Simulation summary

formula & symmetry & case & method & remark & result & expt. \\
\hline
IPW & P6̄m2, no. 187 & - & rSCAN & - & DOS within ~0.2 eV of EF 0.546 states/eV per atom & - \\
Be12Fe & I4/mmm & on the lattice of Be12Ti & DFT-LDA & - & DOS within ~0.4 eV of EF 0.231 states/eV per atom; maximum atom-resolved spin moment 0.000 μB & - \\
ordered Ba₀.₅Sr₀.₅TiO₃ & Imm2, no. 44 & - & HSE06 hybrid DFT & - & calculated electronic band gap 3.59 eV & Ba0.5Sr0.5TiO3 (alloy, Pm-3m): optical gap = 3.05 eV (film, spin-coated at 5500 rpm on Si, annealed at 850 C, Tauc plot from reflectance) \\
ordered Mg₀.₅Zn₀.₅Se & P3m1, no. 156 & - & PET-OMAD-S+D3(BJ) (machine-learned potential) & - & elastic constant C44 12.31 GPa & - \\
SnGe6C & Pm & - & DFT (PBE) & - & volume 22.2 Å³ per atom & - \\
ordered Al₀.₅In₀.₅N & Cm, no. 8 & +1.5% biaxial strain in the (001) plane, other dimensions held & r2SCAN meta-GGA & - & static k value 10.6 & - \\
low quartz (O₂Si) & - & -1% uniaxial strain along [0001] & PBE0@PBE & - & calculated Eg^dir 8.766 eV & unstrained O2Si (P42/mnm): optical gap = 8.75 eV (single crystal, 290 K, optical absorption threshold) \\
wurtzite AlP & - & +1% biaxial strain in the (0001) plane & r2SCAN meta-GGA & - & energy difference ΔE with respect to the unstrained lattice 2.581 meV per atom; average in-plane normal stress (+ tensile, − compressive) 2.005 GPa & - \\
S₄Se₂Zr₃ & P1̄, no. 2 & +1% biaxial strain in the (001) plane, other dimensions held & r2SCAN+D3(BJ) & - & calculated electronic band gap 1.00 eV & - \\
alpha-AlF₃ & R3̄c, no. 167 & +2% biaxial strain in the (0001) plane & DFT (PBE) & - & volume 12.0 Å³ per atom & unstrained AlF3 (R-3c): volume = 10.90 Å³/atom (diffraction) \\
molybdomenite (O₃PbSe) & - & +1% uniaxial strain along [100] & rev-vdW-DF2 & - & calculated Eg^dir 2.896 eV & unstrained O3PbSe (P21/m): band gap = 3.17 eV \\
ordered Cd₀.₅Zn₀.₅Se & Pmc2₁, no. 26 & - & PET-MAD-S 1.6 (machine-learned potential) & - & Voigt–Reuss–Hill shear modulus 21.02 GPa; VRH-averaged elastic modulus E 55.81 GPa; Poisson's ratio (Hill) 0.327; vL (polycrystal) 3.883 km s⁻¹; speed of sound (shear waves, polycrystal) 1.967 km s⁻¹; Debye characteristic temperature from elastic data 222.6 K & - \\
CdMnS₂ & Cm, no. 8 & - & DFT (PBE) & - & calculated electronic band gap 0.52 eV & Mn0.5Cd0.5S (alloy): optical gap = 2.24 eV (powder, direct-gap plot, (αhν)^2, diffuse reflectance Tauc plot) \\
Ag₃AsS₃ & C2/c, no. 15 & -1% uniaxial strain along [001] & HSE06@PBE & - & calculated electronic band gap 2.64 eV & unstrained Ag3AsS3 (proustite, R3c): band gap = 1.85 eV (powder, diffuse reflectance spectroscopy) \\
FeSi & Fm-3m & - & r2SCAN meta-GGA & not the ground state; doubtful & ΔEf 0.45 eV atom⁻¹ & FeSi (P213): formation enthalpy = -19.2 kcal/mol (298 K, listed as formation energy) \\
Al₄Bi₂O₉ & Pbam, no. 55 & - & DFT (PBE) & - & conduction-band effective mass 0.58 m₀ & - \\
Cl₆CsRbSn & F4̄3m, no. 216 & - & WC & doubtful: it includes the strain energy of another functional's geometry & ΔEf -1.55 eV atom⁻¹ & - \\
ordered Ga₁.₅Al₀.₅O₃ & Cm, no. 8 & - & RPBE & - & ΔEf -1.98 eV atom⁻¹ & - \\
Al₂B₃GaN₆ & Cm, no. 8 & - & SevenNet-l3i5+D3(BJ) (machine-learned potential) & - & lowest Γ-point phonon frequency excluding acoustic modes (imaginary reported as negative) 102.7 cm⁻¹ & - \\
MgCdZnO3 & Imm2 & - & DFT (PBEsol) & - & volume 13.3 Å³ per atom & - \\
Al₂Ti & Fm3̄m, no. 225 & - & DFT (PBE) & - & volume 19.9 Å³ per atom & Al2Ti (Cmmm): volume = 16.09 Å³/atom (diffraction) \\
AlBN₂ & P4̄m2, no. 115 & +2% biaxial strain in the (100) plane, other dimensions held & DFT (PBE) & - & lowest Γ-point phonon frequency excluding acoustic modes (imaginary reported as negative) 413.2 cm⁻¹; one-third of the trace of the high-frequency dielectric tensor 4.910; static refractive index n(0) averaged over directions 2.216 & - \\
Cd₆HgPbSe₈ & Pm, no. 6 & +1.5% biaxial strain in the (001) plane & DFT (PBEsol) & - & unit-cell parameter a 7.632 Å; b-axis length 4.406 Å; lattice parameter c 14.22 Å; density 5.954 g/cm^3; mean nearest-neighbor separation 2.664 Å; shortest Se–neighbor distance in the first coordination shell 2.634 Å & - \\
cubic CsSnBr3 & Pm-3m & - & r2SCAN meta-GGA & - & Poisson's ratio (Hill) 0.306; vL (polycrystal) 2.939 km s⁻¹; speed of sound (shear waves, polycrystal) 1.554 km s⁻¹; Debye characteristic temperature from elastic data 151.4 K & - \\